DFT results

Within rSCAN, FeRuHfSc (#216) is found to have a calculated bandgap energy of 0.0 eV. Within HSE06, SnSi7 (#8) is found to have a minimum distance from Sn to its nearest neighbors of 2.522 angstrom and a longest Sn bond length in the first coordination shell of 2.576 angstrom. Within PBEsol, VWTaO6 (P42nm) (remark: not the ground state) is found to have a magnetization M of 0.1 μ_B/atom. Within optB88-vdW, Ba2HFI2 (#115) is found to have an atomic volume of 29 Å³/atom. Sn5Ge2Si3 (#44) was studied in PBEsol, where its ΔEf equals 0.1 eV/atom. Ag2UO4 (I4/mmm) was studied in HSE06, where its calculated Eg^dir equals 2.952 eV, its hole effective mass (harmonic mean over directions) equals 1.175 m0, its Hill-averaged shear modulus GH equals 26.91 GPa, its modulus of elasticity (Hill average) equals 73.83 GPa, its elastic stiffness constant C11 equals 161.2 GPa and its elastic stiffness constant C12 equals 69.66 GPa. Within PBEsol, InKS (#63) (remark: without LO-TO splitting) is found to have a highest optical phonon frequency at Γ of 265 1/cm. Within WC, AlKSbH (#160) is found to have a ΔEf of -0.4 eV/atom. Within HSE06, SnGaMn (#107) (+1.5% biaxial strain parallel to (001)) is found to have an atomic volume of 20 Å³/atom. InNiPtHf (#216) was studied in PET-OMat-S (machine-learned potential), where its Hill-averaged shear modulus GH equals 32.75 GPa, its modulus of elasticity (Hill average) equals 91.99 GPa, its elastic stiffness constant C11 equals 173.8 GPa, its elastic stiffness constant C12 equals 154.0 GPa, its elastic stiffness constant C44 equals 68.75 GPa and its νH equals 0.405. PtZr2HfS8 (#12) was studied in LDA, where its calculated bandgap energy equals 0.2 eV. AgRu4Nb3 (#139) was studied in SevenNet-0 (machine-learned potential), where its bulk modulus K equals 189 GPa. Within PBEsol, CuAu2Pt (#65) is found to have a ΔEf of 0.0 eV/atom. GaAl3Cu4Ge4 (#107) was studied in LAK, where its electronic density of states near the Fermi level (within about 0.4 eV) equals 0.274 states/eV per atom. WTiSSe3 (#156) was studied in r2SCAN+rVV10, where its a-axis lattice constant equals 3.352 angstrom, its unit cell dimension c equals 12.77 angstrom, its mass per unit volume equals 6.695 g/cm^3 and its average nearest-neighbor distance equals 2.501 angstrom. Within PBEsol, LaZn2Al2 (P4/mmm) is found to have a bulk modulus K of 82 GPa. cubic antiperovskite Ca3GeO (Pm-3m) was studied in SOGGA, where its lowest zone-center optical phonon frequency (negative if imaginary) equals 110.9 1/cm. Within LDA, alpha-Sn (Fd-3m) is found to have an atomic volume of 34 Å³/atom. Experiment gives it a volume of 34.19 Å³/atom (diffraction). CuAg3 (P-6m2) was studied in LDA, where its ΔEf equals 0.1 eV/atom. Within PBEsol, Ti3SbGa2N2 (#156) (remark: without LO-TO splitting) is found to have a highest optical phonon frequency at Γ of 591 1/cm. Within MACE-MPA-0+D3(BJ) (machine-learned potential), AlGaSe3 (#36) is found to have a bulk modulus K of 35 GPa. Within HSE06, CaMg2Ni2 (I4/mmm) is found to have a lowest zone-center optical phonon frequency (negative if imaginary) of 125.0 1/cm. cubic perovskite HgCsF3 was studied in PBEsol+D3(BJ) (remark: doubtful), where its hole effective mass (harmonic mean over directions) equals 0.767 m0. Within r2SCAN, WPd3Se5 (#146) is found to have an atomic volume of 19 Å³/atom. HfNb2N (P4/nmm) (+1% biaxial strain in the (001) plane) was studied in r2SCAN+SOC (remark: doubtful: the average over energy may be far from the value at the Fermi level itself, and can even change the other way), where its electronic density of states near the Fermi level (within about 0.2 eV) equals 0.688 states/eV per atom. Within PBEsol, AlZn3 (#139) is found to have a direction-averaged ρλ of 5.809 10⁻¹⁶ Ω m², a resistivity–mean free path product in the basal plane of 5.673 10⁻¹⁶ Ω m², a ρλ figure of merit for c-axis transport of 6.100 10⁻¹⁶ Ω m² and a νH of 0.414. Hg6SeSTe4 (#5) was studied in optPBE-vdW, where its atomic volume equals 32 Å³/atom. NbAu3Se3Te (#160) was studied in revTPSS (remark: doubtful: it includes the strain energy of another functional's geometry), where its ΔEf equals -0.2 eV/atom. ScYO3 (#74) was studied in SevenNet-0+D3(BJ) (machine-learned potential), where its atomic volume equals 13 Å³/atom. ThSi2-type YSi2 (under uniaxial strain of +3% in the [100] direction) was studied in PBEsol (remark: without LO-TO splitting), where its highest optical phonon frequency at Γ equals 435 1/cm. Within PBEsol, IrCu3 (P63/mmc) is found to have an atomic volume of 12 Å³/atom. AlSr3O (#221) (using the Sr3InO cell parameters) was studied in HSE06, where its calculated bandgap energy equals 0.0 eV.